Computed values

cubic lanthanum aluminate (Pm-3m, cubic), -3% uniaxial strain along [111]; SevenNet-l3i5 (machine-learned potential) (remark: without LO-TO splitting); maximum zone-center phonon frequency (no LO-TO splitting) 659 1/cm
LiCd2Al2 (P4/nmm); PET-OMAD-S (machine-learned potential) (remark: without LO-TO splitting); maximum zone-center phonon frequency (no LO-TO splitting) 326 1/cm
anatase-type SnO2 (I41/amd), on the lattice of ZrO2; DFT-PBEsol (remark: without LO-TO splitting); maximum zone-center phonon frequency (no LO-TO splitting) 710 1/cm; vs lab value: unstrained SnO2 (rutile, P42/mnm): highest zone-centre phonon 776 cm⁻¹ (single crystal, B2g, Raman)
MoV3O8 (C2/m); DFT-PBEsol (remark: without LO-TO splitting); maximum zone-center phonon frequency (no LO-TO splitting) 692 1/cm
Ag6GaBi (Pmm2, orthorhombic); SevenNet-0 (machine-learned potential) (remark: without LO-TO splitting); maximum zone-center phonon frequency (no LO-TO splitting) 149 1/cm
Ga4AlSbAs4 (R3m, rhombohedral); GFN1-xTB (tight binding) (remark: without LO-TO splitting); maximum zone-center phonon frequency (no LO-TO splitting) 323 1/cm
GaAlSb2 (P-4m2, tetragonal), -1% biaxial strain in the (001) plane; PET-OMAD-S (machine-learned potential) (remark: without LO-TO splitting); maximum zone-center phonon frequency (no LO-TO splitting) 326 1/cm
zinc silicon nitride (ZnSiN2) (P3m1, trigonal); PET-OMat-S (machine-learned potential) (remark: without LO-TO splitting); maximum zone-center phonon frequency (no LO-TO splitting) 976 1/cm
ε-FeSi (P213), at 2 GPa; DFT (LDA) (remark: without LO-TO splitting); maximum zone-center phonon frequency (no LO-TO splitting) 495 1/cm; vs lab value: FeSi (cubic B20, P213) at ambient pressure: highest zone-centre phonon 454 cm⁻¹ (single crystal, 4 K, far-infrared reflectivity)
NaGaSeTe (P-6m2, hexagonal); PBE+D3(BJ) (remark: without LO-TO splitting); maximum zone-center phonon frequency (no LO-TO splitting) 236 1/cm
rhombohedral antimony selenide; vdW-DF-cx (remark: without LO-TO splitting); maximum zone-center phonon frequency (no LO-TO splitting) 208 1/cm; vs lab value: Sb2Se3 (Pnma): highest zone-centre phonon 213 cm⁻¹ (at 300 K, by Raman spectroscopy, on a single crystal)
InGaP2 (P-4m2, tetragonal), on the lattice of InGaAs2; DFT (LDA) (remark: without LO-TO splitting); maximum zone-center phonon frequency (no LO-TO splitting) 299 1/cm; vs lab value: unstrained InGaP2 (alloy, F-43m): highest zone-centre phonon 372 cm⁻¹ (infrared transmission)
Mg2HfTiO6 (Fm-3m, cubic); SevenNet-0 (machine-learned potential) (remark: without LO-TO splitting); maximum zone-center phonon frequency (no LO-TO splitting) 946 1/cm
Zr2SnTiO8 (I-42m); DFT-PBE (remark: without LO-TO splitting); maximum zone-center phonon frequency (no LO-TO splitting) 697 1/cm
MgCdSSe (P3m1, trigonal), +1.2% uniaxial strain along [11-20]; DFT-PBEsol (remark: without LO-TO splitting); maximum zone-center phonon frequency (no LO-TO splitting) 330 1/cm
Nb3Al3C5 (P6_3/mmc, hexagonal); DFT-PBEsol (remark: without LO-TO splitting); maximum zone-center phonon frequency (no LO-TO splitting) 888 1/cm